Computed values

At the GFN1-xTB (tight binding) level, WMo2ReSe8 in Pmm2 ((010)-plane biaxial strain: -1%) (remark: doubtful: it relaxed to a cell whose proportions differ from the given one's by over 8%) shows a volume of 19.0 Å³/atom.
According to PET-OMAD-S+D3(BJ) (machine-learned potential), YSc2AlN4 in P2 has a volume of 11.2 Å³/atom.
At the r²SCAN level, CsCl-type AgCd shows a volume of 18.7 Å³/atom. In experiments on it, the volume is 18.46 Å³/atom (diffraction).
According to SevenNet-l3i5+D3(BJ) (machine-learned potential), ordered In0.5Ga0.5Te in R3m has a volume of 32.5 Å³/atom.
According to GGA-PBE, ZnSnPAs in I212121 ((001)-plane biaxial strain: -1%) has a volume of 24.5 Å³/atom.
At the LDA level, TaWCo6 in Fm-3m shows a volume of 11.1 Å³/atom.
At the GGA-PBE level, In4Ga3Sb7 in R3m shows a volume of 33.8 Å³/atom.
At the GGA-PBE level, SnSi4C5 in Imm2 (-1.5% biaxial strain in the (001) plane) shows a volume of 11.3 Å³/atom.
At the EAM (force field) level, Ti4AgCu3 in Amm2 (+2% biaxial strain in the (001) plane) shows a volume of 15.8 Å³/atom.
At the GGA-PBEsol level, PdF2-type magnesium fluoride shows a volume of 10.0 Å³/atom. In experiments on MgF2 (P42/mnm), the volume is 10.87 Å³/atom (diffraction).
At the r²SCAN level, ordered AlP0.5As0.5 in R3m (pressurized to 1.5 GPa) shows a volume of 21.4 Å³/atom.
According to PBE+U, BaMn3Sn4O12 in Im-3 has a volume of 12.7 Å³/atom.
At the optB88-vdW level, ordered W0.5Mo0.5S2 in P-3m1 shows a volume of 18.3 Å³/atom.
At the GGA-PBEsol level, MoCu5 in R-3c shows a volume of 12.1 Å³/atom.
According to MEAM (force field), rock-salt TiN in Fm-3m (at 9 GPa) has a volume of 9.2 Å³/atom. Experiment gives TiN (Fm-3m) at ambient pressure a volume of 9.51 Å³/atom (diffraction).
According to PBE+U, BaSrV4O8 in P21 has a volume of 16.5 Å³/atom.
According to GGA-PBE, CrMnO3 in R3 has a volume of 9.9 Å³/atom.
According to PET-OMat-S (machine-learned potential), Fe4PtNi3 in C2/m ((001)-plane biaxial strain: +2%) has a volume of 12.3 Å³/atom.
According to LDA, Co3Au3InSn in Pmm2 has a volume of 16.3 Å³/atom.
According to GFN1-xTB (tight binding), ordered Si0.5Ge0.3Sn0.2 in R3m ((0001)-plane biaxial strain: -0.75%) has a volume of 24.1 Å³/atom.
At the PET-OMat-S (machine-learned potential) level, ordered In0.5Ga0.5As in R-3m ((0001)-plane biaxial strain: -1.6%) shows a volume of 21.4 Å³/atom.
At the PW91 level, CaZn2Ga2 in P4/nmm shows a volume of 19.5 Å³/atom.
According to r²SCAN+D4, fcc aluminum (pressurized to 3 GPa) has a volume of 15.2 Å³/atom. Experimentally, Al (Fm-3m) at ambient pressure has a volume of 16.41 Å³/atom (diffraction).
At the GGA-PBE level, LiFeS2 in P-3m1 shows a volume of 14.3 Å³/atom.